First-principles data

* cubic perovskite FeBaO3: PBEsol average DOS within approximately ±0.2 eV of the Fermi level 0.228 states/eV per atom, spin polarization near the Fermi level -22.90 %, max. atomic spin moment m_s 2.755 μB
* Zn2RuLu (space group I4/mmm, #139): OFR2 (remark: doubtful: it includes the strain energy of another functional's geometry) enthalpy of formation -0.32 eV per atom
* TeOF2 (space group P1, #1): rVV10 volume per atom 15.8 Å3/atom [lab value: TeOF2 (P21): volume = 15.07 Å³/atom (diffraction)]
* Zn6Ti3SiGe2 (space group C2/m, #12): PET-MAD-S 1.6 (machine-learned potential) polycrystalline shear modulus in the Voigt-Reuss-Hill approximation 55.78 GPa, E_VRH 142.5 GPa, ω_max(Γ) of the simulation cell 316.3 cm-1, ΔE_mix vs. P4/mmm TiZn2Si and P4/mmm TiZn2Ge 0.537 meV atom⁻¹, Poisson's ratio (Voigt–Reuss–Hill average) 0.277, isotropic aggregate V_P 5.171 km/s